First-principles data

Bi2Se3 (Pnma), at 1.5 GPa by DFT-LDA → volume 26 Å³ per atom; vs experiment: Bi2Se3 (Pnma) at ambient pressure: volume 28.11 Å³/atom (diffraction)